formula	symmetry	case	method	remark	highest optical phonon frequency at Γ [cm⁻¹]	lab value
wurtzite cadmium(II) sulfide	-	-	LDA	without LO-TO splitting	302	CdS (F-43m): highest zone-centre phonon = 246 cm⁻¹ (film, 4.1 nm, 100 K, in situ resonant Raman)
1T-PtS2	P-3m1	on the lattice of PtSe2	PBE+D3(BJ)	without LO-TO splitting	303	PtS2 (P-3m1): highest zone-centre phonon = 343 cm⁻¹ (film, Raman)
chromium difluoride	P2_1/c	ε_biax = +2.4% in the (100) plane, all other strains zero	PBE+D3(BJ)	without LO-TO splitting	464	-
Sb3GaSe4Te2	-	two-dimensional (2D) nanosheet, under an in-plane biaxial strain of +6%	PET-OMAD-S+D3(BJ) (machine-learned potential)	without LO-TO splitting	232	-
lead zirconium tantalum oxide Pb2ZrTaO6	P4/mmm	-	MACE-MPA-0 (machine-learned potential)	without LO-TO splitting	600	-
yttrium monoaluminate	R-3c	ε_biax = +1.5% in the (0001) plane, all other strains zero	PBEsol	without LO-TO splitting	727	-
Fe2Co3Ni3 intermetallic	P-4m2	-	MEAM (force field)	without LO-TO splitting	301	-
GaAlNAs	P3m1	-	LDA	doubtful: differences from other cells or methods may come from unequal k-meshes, smearings or other settings; without LO-TO splitting	545	-
4H-carborundum	-	-1% uniaxial deformation along [11-20]	GFN1-xTB (tight binding)	without LO-TO splitting	762	unstrained SiC (3-layer polytype, F-43m): highest zone-centre phonon = 795 cm⁻¹ (Raman)
H4NF	P63mc	-1% biaxial strain in the (0001) plane	r2SCAN	without LO-TO splitting	3199	unstrained H4NF (P63mc): highest zone-centre phonon = 2876 cm⁻¹ (powder, Raman spectroscopy)
Al2AsP	P3m1	+1.5% biaxial strain parallel to (10-10)	PBE+D3	without LO-TO splitting	404	-
GeSb2S4	R3m	1.5 GPa	r2SCAN+rVV10	without LO-TO splitting	302	-